DFT results

formula  space group  system  experiment  functional  result
CaLa2SnO6  R-3, No. 148  -  -  DSH  theoretical min. direct gap 7.187 eV
Bi2GaSbTe6  Pm, No. 6  on the lattice of Bi2InSbTe6  -  HSE06  theoretical min. direct gap 1.046 eV
Ag3NbS3Te  R3m, No. 160  -  -  rSCAN  theoretical min. direct gap 2.025 eV
CdPb4S5  I4/mmm, No. 139  -  -  HSEsol  theoretical min. direct gap 1.303 eV; reciprocal of the direction-averaged inverse hole effective mass 0.239 mₑ
ordered MgTiIrIn0.5Al0.5  P-4m2, No. 115  +1% biaxial strain in the (001) plane, other dimensions held  -  PBEsol  theoretical min. direct gap 0.948 eV
B2PAs  I-42d, No. 122  +1.6% uniaxial strain along [001], other dimensions held  -  r2SCAN+rVV10  theoretical min. direct gap 1.663 eV
GeSiCSn  I212121  +2% uniaxial strain along [010]  -  AM05  theoretical min. direct gap 0.875 eV
Cs3K2AuBi2  R-3m, No. 166  +1.8% shear strain between [0001] and [11-20]  -  PBEsol  theoretical min. direct gap 0.957 eV
BeZn2Se2Te  P3m1, No. 156  +2.25% biaxial strain in the (10-10) plane  -  HSE06  theoretical min. direct gap 1.351 eV; reciprocal of the direction-averaged inverse hole effective mass 0.331 mₑ; E_strained − E_unstrained 8.234 meV atom⁻¹; avg. in-plane stress (+ = tension) 2.570 GPa
In4SiO8  C2/m, No. 12  -  -  HSE06  theoretical min. direct gap 2.967 eV
tetragonal tungsten trioxide  P4/nmm, No. 129  +2.25% shear strain between [100] and [001]  unstrained WO3 (P21/c): smallest direct gap 3.5 eV (direct optical gap, photoelectrochemical)  PBEsol  theoretical min. direct gap 0.542 eV
BaCaSnAs2  Cmc2_1, No. 36  -  -  LAK  theoretical min. direct gap 1.045 eV
tetragonal zinc phosphide  -  at 10 GPa  Zn3P2 (P42/nmc) at ambient pressure: band gap 1.5 eV (300 K, direct)  PBEsol  theoretical min. direct gap 0.281 eV
high-pressure uranium trioxide  -  -  UO3 (P21): band gap 2.17 eV (experimental value quoted from Idriss)  SOGGA11-X  theoretical min. direct gap 6.225 eV
C6H5BrN2  P-1  -  -  r2SCAN+D3(BJ)  theoretical min. direct gap 2.212 eV
C4H6N4O3Se2  P-1, No. 2  -0.8% biaxial strain in the (100) plane  -  rVV10  theoretical min. direct gap 2.988 eV